CHf$_{2}$NZr (R3m, #160) by DFT (PBEsol) (remark: without LO-TO splitting) -> maximum zone-center phonon frequency (no LO-TO splitting) 583 cm^-1
Cd3Hg2STe4 (Imm2) by Stillinger-Weber (force field) (remark: without LO-TO splitting) -> maximum zone-center phonon frequency (no LO-TO splitting) 354 cm^-1
CLiTl (F-43m, #216) by PET-OMat-S+D3(BJ) (machine-learned potential) (remark: without LO-TO splitting) -> maximum zone-center phonon frequency (no LO-TO splitting) 350 cm^-1
Al$_{3}$CuNiPtZr$_{3}$ (P-6, #174) by DFT (PBEsol) (remark: without LO-TO splitting) -> maximum zone-center phonon frequency (no LO-TO splitting) 350 cm^-1
PbCO2Cl (C2/m), -2% biaxial strain in the (010) plane by r2SCAN meta-GGA (remark: without LO-TO splitting) -> maximum zone-center phonon frequency (no LO-TO splitting) 1651 cm^-1
B$_{3}$KS$_{5}$ (P1, #1), +2.4% axial strain along [010] at fixed cross-section by r2SCAN meta-GGA (remark: without LO-TO splitting) -> maximum zone-center phonon frequency (no LO-TO splitting) 960 cm^-1
PbSnTe$_{2}$ (R3m, #160), +1.2% strain applied along the [1-100] axis by HISS (remark: without LO-TO splitting) -> maximum zone-center phonon frequency (no LO-TO splitting) 145 cm^-1; vs experimental value: unstrained Pb0.5Sn0.5Te (alloy, cubic rocksalt, Fm-3m): highest zone-centre phonon 29.04 cm⁻¹ (5 K, inelastic neutron scattering)
CuHfTa (P4/nmm, #129) by PET-MAD-S 1.6 (machine-learned potential) (remark: without LO-TO splitting) -> maximum zone-center phonon frequency (no LO-TO splitting) 176 cm^-1
chalcopyrite zinc silicon nitride, under biaxial strain of -2% in the (110) plane by PET-OMat-S (machine-learned potential) (remark: without LO-TO splitting) -> maximum zone-center phonon frequency (no LO-TO splitting) 895 cm^-1
Al2Ge4O11 (P-1) by r²SCAN+D3(BJ) (remark: without LO-TO splitting) -> maximum zone-center phonon frequency (no LO-TO splitting) 1060 cm^-1
CuPbTi$_{2}$ (P4/mmm, #123) by DFT (PBEsol) (remark: without LO-TO splitting) -> maximum zone-center phonon frequency (no LO-TO splitting) 288 cm^-1
AgGeO$_{4}$Sc (I-4, #82), at the lattice parameters of AgAlGeO$_{4}$ by r2SCAN meta-GGA (remark: without LO-TO splitting) -> maximum zone-center phonon frequency (no LO-TO splitting) 843 cm^-1
ordered Hf$_{0.5}$Zr$_{0.5}$As$_{0.5}$P$_{0.5}$ (P-6m2, #187) by MACE-MPA-0 (machine-learned potential) (remark: without LO-TO splitting) -> maximum zone-center phonon frequency (no LO-TO splitting) 342 cm^-1
Si4GeSn3 (P2), +1.2% uniaxial strain along [001] by PET-MAD-S 1.6 (machine-learned potential) (remark: without LO-TO splitting) -> maximum zone-center phonon frequency (no LO-TO splitting) 420 cm^-1
Ba$_{2}$FeHfO$_{6}$ (Fm-3m, #225) by DFT (PBEsol) (remark: doubtful; without LO-TO splitting) -> maximum zone-center phonon frequency (no LO-TO splitting) 746 cm^-1
AlCo$_{3}$Ti$_{2}$ (Cmmm, #65) by EAM (force field) (remark: without LO-TO splitting) -> maximum zone-center phonon frequency (no LO-TO splitting) 308 cm^-1
ordered AlTeCl0.5Br0.5 (Cm) by BLYP+D3 (remark: without LO-TO splitting) -> maximum zone-center phonon frequency (no LO-TO splitting) 497 cm^-1
KRbTl2O2 (Cm), -2.4% biaxial strain in the (010) plane, other dimensions held by r2SCAN meta-GGA (remark: without LO-TO splitting) -> maximum zone-center phonon frequency (no LO-TO splitting) 382 cm^-1
L12 MnNi$_{3}$ (Pm-3m, #221), under biaxial strain of -1.6% in the (001) plane by MEAM (force field) (remark: without LO-TO splitting) -> maximum zone-center phonon frequency (no LO-TO splitting) 332 cm^-1
Ge3N4 (P31c), -2.4% uniaxial strain along [11-20] by DFT (PBEsol) (remark: without LO-TO splitting) -> maximum zone-center phonon frequency (no LO-TO splitting) 889 cm^-1; vs experimental value: unstrained Ge3N4 (Fd-3m): highest zone-centre phonon 856 cm⁻¹ (powder, Raman spectroscopy)
TaSi2CGe2 (Imm2) by r2SCAN meta-GGA (remark: without LO-TO splitting) -> maximum zone-center phonon frequency (no LO-TO splitting) 817 cm^-1
MnSi$_{4}$ (Im-3m, #229) by DFT (PBEsol) (remark: without LO-TO splitting) -> maximum zone-center phonon frequency (no LO-TO splitting) 524 cm^-1
AlAu$_{2}$ (P6$_{3}$/mmc, #194) by r2SCAN meta-GGA (remark: doubtful: it relaxed to a cell whose proportions differ from the given one's by over 8%; without LO-TO splitting) -> maximum zone-center phonon frequency (no LO-TO splitting) 302 cm^-1
CsY2TlSe4 (P-6m2), -1% uniaxial strain along [0001] by r2SCAN meta-GGA (remark: without LO-TO splitting) -> maximum zone-center phonon frequency (no LO-TO splitting) 228 cm^-1
ordered LaBr$_{2}$I$_{0.5}$Cl$_{0.5}$ (Amm2, #38) by r2SCAN meta-GGA (remark: without LO-TO splitting) -> maximum zone-center phonon frequency (no LO-TO splitting) 214 cm^-1
BeSTe$_{3}$Zn$_{3}$ (R3m, #160) by DFT (PBEsol) (remark: without LO-TO splitting) -> maximum zone-center phonon frequency (no LO-TO splitting) 478 cm^-1
CsKSb2SSe3 (P1), -1.5% biaxial strain in the (001) plane by DFT (PBEsol) (remark: without LO-TO splitting) -> maximum zone-center phonon frequency (no LO-TO splitting) 317 cm^-1
KLaIn2Br6 (R3) by r2SCAN meta-GGA (remark: without LO-TO splitting) -> maximum zone-center phonon frequency (no LO-TO splitting) 154 cm^-1
AgBrCl (P2$_{1}$/m, #11) by HSE06+D3(BJ) (remark: without LO-TO splitting) -> maximum zone-center phonon frequency (no LO-TO splitting) 245 cm^-1
Cu$_{2}$Na (Fd-3m, #227) by HISS (remark: without LO-TO splitting) -> maximum zone-center phonon frequency (no LO-TO splitting) 220 cm^-1
ordered Sn$_{0.3}$Si$_{0.7}$ (I-4m2, #119), +1.5% strain applied along the [110] axis by DFT (PBEsol) (remark: without LO-TO splitting) -> maximum zone-center phonon frequency (no LO-TO splitting) 457 cm^-1
PbO (plumbous oxide) (P6$_{3}$/mmc, #194) by DFT-LDA (remark: without LO-TO splitting) -> maximum zone-center phonon frequency (no LO-TO splitting) 374 cm^-1